Calculated properties

MS2 gives Nb substituting for Sn in MgSnN2 (Pna21) (1 in 8) a theoretical largest eigenvalue gap in the neighborhood of the Fermi level of 1.590 eV and a theoretical HOMO-LUMO energy gap ΔE_HL of 0.000 eV. In the lab, undoped MgSnN2 (alloy, Fm-3m) shows a band gap of 2.3 eV.

GGA-PBEsol predicts that the Va_O^{0} defect (site 2 of 3) in Ruddlesden-Popper Sr3Mn2O7 (48-atom supercell) (remark: not the ground state; doubtful: the moment doesn't fit the electron count, so bands are partly filled on this k-mesh) has a mean density of states in a window of roughly ±0.4 eV centred on E_F of 0.121 states/eV per atom, a DOS spin polarization near E_F of 61.76 %, a total magnetic moment per cell of 25.85 μ_B and a highest spin moment of any atom of 2.736 μ_B.

r²SCAN predicts that LaRhC2 (P4_1, no. 76) has an a-axis length of 3.981 angstrom and a unit-cell edge length c of 15.32 angstrom. In the lab, it shows a = 3.97, c = 15.331 Å (tetragonal CeRhC2-type, powder XRD).

r²SCAN predicts that the C_i^{0} defect in Ir3Cu (C2/m, no. 12) (36-atom host supercell, Ir-rich regime) (remark: doubtful) has an E_f of 1.8 eV.

LDA predicts that the RbKS (0 0 1) surface (Pnma, no. 62) (slab thickness = 9.4 Å) has an IP of 2.8 eV.

r²SCAN gives Rh2Al3 (P-3m1, no. 164) a mean density of states in a window of roughly ±0.2 eV centred on E_F of 0.551 states/eV per atom.

GGA-PBEsol predicts that Sc4Au2CuGa (R-3m) has a C33 of 181.1 GPa, a C44 of 36.58 GPa, a VRH Poisson's ratio of 0.331, a polycrystalline longitudinal sound velocity of 4.444 km/s, a transverse elastic wave velocity in the polycrystal of 2.235 km/s and a Debye temperature from elastic constants of 283.3 K.

GGA-PBEsol predicts that a slab model of the (001) surface of MgPd2As (slab thickness of about 8 Å, indexed in the ordered cell, Mg atoms nearest the surface replaced with Zn) has an E_vac − E_F of 4.9 eV.